First-principles data

- MoWTaP3 (space group Amm2), +2.4% uniaxial strain along [100]: DFT-PBEsol cell length a 3.291 Å, cell parameter along the b axis 3.210 Å, length of lattice vector c 16.71 Å, crystal density 10.42 g/cm3, mean nearest-neighbor separation 2.473 Å, shortest W nearest-neighbour distance 2.465 Å
- Ge9Si5 (space group R3m), -1.6% biaxial strain in the (0001) plane: DFT-PBEsol cell length a 3.881 Å, length of lattice vector c 67.99 Å, crystal density 4.460 g/cm3, mean nearest-neighbor separation 2.383 Å, shortest Si nearest-neighbour distance 2.341 Å, longest Si–neighbour distance in the first coordination sphere 2.399 Å
- NbTiHf2N4 (space group R3m), -1% biaxial strain in the (0001) plane: DFT-PBEsol cell length a 3.077 Å, length of lattice vector c 30.76 Å, crystal density 10.94 g/cm3, mean nearest-neighbor separation 2.176 Å, shortest Nb nearest-neighbour distance 2.198 Å, longest Nb–neighbour distance in the first coordination sphere 2.211 Å
- In5AlN6 (space group R3), -3.6% biaxial strain in the (0001) plane: DFT-PBE cell length a 5.847 Å, length of lattice vector c 17.39 Å, crystal density 6.630 g/cm3, mean nearest-neighbor separation 2.031 Å, shortest N nearest-neighbour distance 1.899 Å, longest N–neighbour distance in the first coordination sphere 2.155 Å
- AlGa2N3 (space group Cc), -3% biaxial strain in the (001) plane: DFT-PBE cell length a 5.345 Å, cell parameter along the b axis 9.257 Å, length of lattice vector c 5.552 Å, crystal density 5.322 g/cm3, mean nearest-neighbor separation 1.887 Å, shortest Al nearest-neighbour distance 1.864 Å
- In2TaScAs2 (space group F222): DFT-PBEsol cell length a 5.319 Å, cell parameter along the b axis 9.119 Å, length of lattice vector c 9.338 Å, crystal density 8.877 g/cm3, mean nearest-neighbor separation 2.791 Å, shortest As nearest-neighbour distance 2.789 Å
- FeTaGe (space group P-62m), no spin: DFT-PBEsol cell length a 6.190 Å, length of lattice vector c 3.745 Å, crystal density 12.40 g/cm3, mean nearest-neighbor separation 2.472 Å
- B2 AgMg (space group Pm-3m), at 8 GPa: DFT-PBEsol cell length a 3.185 Å, crystal density 6.792 g/cm3, mean nearest-neighbor separation 2.758 Å, shortest Mg nearest-neighbour distance 2.758 Å, longest Mg–neighbour distance in the first coordination sphere 2.758 Å, change in cell volume -8.449 % [experiment: AgMg (beta', Pm-3m) at ambient pressure: density 6.05 g/cm³ (single crystal, 250 K); AgMg (Pm-3m) at ambient pressure: a = 3.28 Å (diffraction)]
- InGa5P6 (space group P3m1): DFT-r2SCAN cell length a 3.891 Å, length of lattice vector c 19.32 Å, crystal density 4.258 g/cm3, mean nearest-neighbor separation 2.376 Å, shortest In nearest-neighbour distance 2.470 Å, longest In–neighbour distance in the first coordination sphere 2.547 Å
- MoWN2 (space group Pmm2), -1.5% uniaxial strain along [001]: DFT-PBE cell length a 2.880 Å, cell parameter along the b axis 2.892 Å, length of lattice vector c 4.905 Å, crystal density 12.51 g/cm3, mean nearest-neighbor separation 2.175 Å, shortest W nearest-neighbour distance 2.154 Å
- MnZnO2 (space group Pmc21): DFT-PBE cell length a 3.336 Å, cell parameter along the b axis 5.789 Å, length of lattice vector c 5.392 Å, crystal density 4.857 g/cm3, mean nearest-neighbor separation 2.021 Å, shortest O nearest-neighbour distance 2.006 Å
- RuCo2NiSi8 (space group P4/mmm), at 6 GPa: DFT-PBEsol cell length a 5.310 Å, length of lattice vector c 5.439 Å, crystal density 5.439 g/cm3, mean nearest-neighbor separation 2.296 Å, shortest Co nearest-neighbour distance 2.284 Å, longest Co–neighbour distance in the first coordination sphere 2.284 Å